Q: What does r²SCAN give for NpSn3 [P4/mmm] (+0.5% biaxial strain in the (100) plane)?
A: The density of states within about 0.4 eV of the Fermi level is 0.879 states/eV per atom and the largest spin moment on one atom is 3.990 μB.
In experiments on unstrained NpSn3 (Pm-3m), the ordered moment is 0.28 μB (for Np).

Task: estimate the MACE-MPA-0 (machine-learned potential) result for Mg<sub>3</sub>ZnV<sub>2</sub>O<sub>8</sub> [R-3m] (+2.4% uniaxial deformation along [0001]).
Answer: energy relative to the unstrained cell 3.848 meV/atom and uniaxial stress, positive in tension 4.773 GPa

Q: What does PET-OMAD-S (machine-learned potential) give for CuAuInAlTe<sub>4</sub> [I-4] (-1.6% (110) biaxial strain)?
A: The volume is 29.2 Å³/atom.

Task: estimate the r²SCAN+D4 result for C<sub>6</sub>N<sub>4</sub> [Pm-3m] (remark: doubtful: it includes the strain energy of another functional's geometry).
Answer: energy relative to the P21/c structure -296.4 meV/atom

Q: What does GGA-PBEsol give for VNiSi [P-62m] (remark: not the ground state)?
A: The Poisson's ratio (Hill average) is 0.266, the longitudinal speed of sound in a polycrystal is 7.562 km/s, the transverse speed of sound in a polycrystal is 4.273 km/s and the elastic Debye temperature is 619.9 K.

Task: estimate the r²SCAN result for Ti<sub>3</sub>Cu<sub>2</sub>Al<sub>4</sub> [C2/m].
Answer: volume 15.0 Å³/atom

Q: What does HSEsol+SOC give for Sr<sub>2</sub>Ga<sub>2</sub>Bi [Cmmm]?
A: The density of states within about 0.2 eV of the Fermi level is 0.417 states/eV per atom.

Q: What does MACE-MPA-0+D3(BJ) (machine-learned potential) give for C<sub>12</sub>H<sub>12</sub>S<sub>4</sub> [P2<sub>1</sub>/c] (pressure: 4 GPa)?
A: The lowest optical phonon at the zone centre (negative if imaginary) is 22.08 cm⁻¹.

Q: What does r²SCAN give for Lu<sub>3</sub>O<sub>4</sub>Br [P4/mmm] (remark: doubtful: the cell is unstable against strain in DFT)?
A: The elastic constant C44 is 3.06 GPa and the Poisson's ratio (Hill average) is 0.324.

Task: estimate the r²SCAN result for Pb<sub>7</sub>S<sub>5</sub>Se<sub>2</sub> [R-3m].
Answer: volume 27.4 Å³/atom

Q: What does SevenNet-0 (machine-learned potential) give for Mg<sub>2</sub>Y<sub>3</sub>Sn [P-3m1] (-2.4% (0001) biaxial strain)?
A: The energy relative to the unstrained cell is 7.859 meV/atom and the mean in-plane stress, positive in tension is -1.989 GPa.

Task: estimate the r²SCAN result for ErTi<sub>2</sub>Ga<sub>4</sub> [I4/mmm] (remark: doubtful: it includes the strain energy of another functional's geometry).
Answer: formation energy -0.64 eV/atom

Task: estimate the SevenNet-l3i5+D3(BJ) (machine-learned potential) result for C12H10Cl2CdN2O4 [P-1].
Answer: shear modulus (Hill average) 7.12 GPa, Young's modulus (Hill average) 19.06 GPa and Poisson's ratio (Hill average) 0.339

Task: estimate the LDA result for CdHg<sub>2</sub>ZnS<sub>4</sub> [P3m1].
Answer: volume 22.8 Å³/atom

Q: What does BEEF-vdW give for SrTa<sub>2</sub>O<sub>6</sub> [C2/m] (+1.5% (100) biaxial strain) (remark: doubtful)?
A: The hole mass (harmonic mean over directions) is 1.459 m_e.

Task: estimate the GGA-PBEsol result for SrAg<sub>2</sub>Si<sub>2</sub> [I4/mmm].
Answer: volume 19.5 Å³/atom
Measurements on SrAg2Si2 (I4/mmm) find a volume of 20.11 Å³/atom (diffraction).

Q: What does LDA give for Mo<sub>3</sub>VS<sub>8</sub> [Pmm2]?
A: The density of states within about 0.4 eV of the Fermi level is 0.298 states/eV per atom.

Q: What does GGA-PBEsol give for LiBa<sub>2</sub>PtO<sub>6</sub> [P4/mmm] (P4/mmm-ordered, unlike-pair fraction 33%)?
A: The density of states within about 0.4 eV of the Fermi level is 0.883 states/eV per atom and the energy relative to the Fm-3m order is 244.0 meV/atom.

Task: estimate the r²SCAN result for Mg<sub>2</sub>Lu<sub>2</sub>Pt<sub>3</sub> [R-3m].
Answer: density 11.72 g/cm³, mean distance to the nearest neighbour 2.711 Å, lattice constant a 4.722 Å, lattice constant c 21.66 Å and mean distance from the Lu site to its 13 nearest neighbours 3.097 Å

Task: estimate the r²SCAN result for Mg<sub>2</sub>SnSiN<sub>4</sub> [I-42m].
Answer: calculated band gap 1.84 eV

Q: What does PBEsol+DMFT give for K<sub>2</sub>BaMnV<sub>2</sub>O<sub>8</sub> [P-3m1] (+2% biaxial strain parallel to (11-20), zero out-of-plane strain)?
A: The calculated band gap is 2.83 eV.

Task: estimate the SG4 result for ScICl [P1] (+0.75% biaxial strain in the (001) plane) (remark: doubtful: the average over energy may be far from the value at the Fermi level itself, and can even change the other way).
Answer: density of states within about 0.4 eV of the Fermi level 0.682 states/eV per atom

Q: What does GGA-PBEsol give for Hf<sub>2</sub>NiSi<sub>2</sub> [C2/m]?
A: The elastic Debye temperature is 395.9 K.

Task: estimate the SOGGA result for AuLi<sub>2</sub>S<sub>2</sub> [I4/mmm] (remark: doubtful: it includes the strain energy of another functional's geometry).
Answer: formation energy -0.65 eV/atom

Task: estimate the HSE result for WPbO4 [P213].
Answer: calculated smallest direct gap 5.710 eV
Measurements on WPbO4 (I41/a) find a band gap of 4.7 eV (thermoluminescence and photocurrent).

Q: What does EAM (force field) give for Pt<sub>2</sub>NiAgCo<sub>8</sub> [P2/m]?
A: The lowest optical phonon at the zone centre (negative if imaginary) is 62.80 cm⁻¹.

Task: estimate the r²SCAN result for Sc<sub>3</sub>GaAl<sub>3</sub>N<sub>7</sub> [R3m] (+1% uniaxial deformation along [1-100]).
Answer: volume 9.8 Å³/atom

Task: estimate the PBEsol+D3(BJ) result for C<sub>8</sub>H<sub>6</sub>S<sub>2</sub> [P2<sub>1</sub>/c] (under +1.2% shear between [001] and [010]).
Answer: calculated smallest direct gap 2.596 eV

Q: What does r²SCAN give for AlMo [C2/m]?
A: The shortest distance from Mo to another atom is 2.623 Å.

Q: What does HISS give for Sr<sub>2</sub>Te<sub>3</sub> [P-1] (fixed Sr<sub>2</sub>Se<sub>3</sub> cell)?
A: The calculated smallest direct gap is 1.117 eV and the hole mass (harmonic mean over directions) is 0.212 m_e.

Q: What does GGA-PBEsol give for TiTaRu<sub>2</sub>Al<sub>4</sub> [P4mm]?
A: The formation energy is -0.34 eV/atom.

Q: What does PET-OMat-S (machine-learned potential) give for Mn6PtPd [Fm-3m]?
A: The bulk modulus is 60 GPa.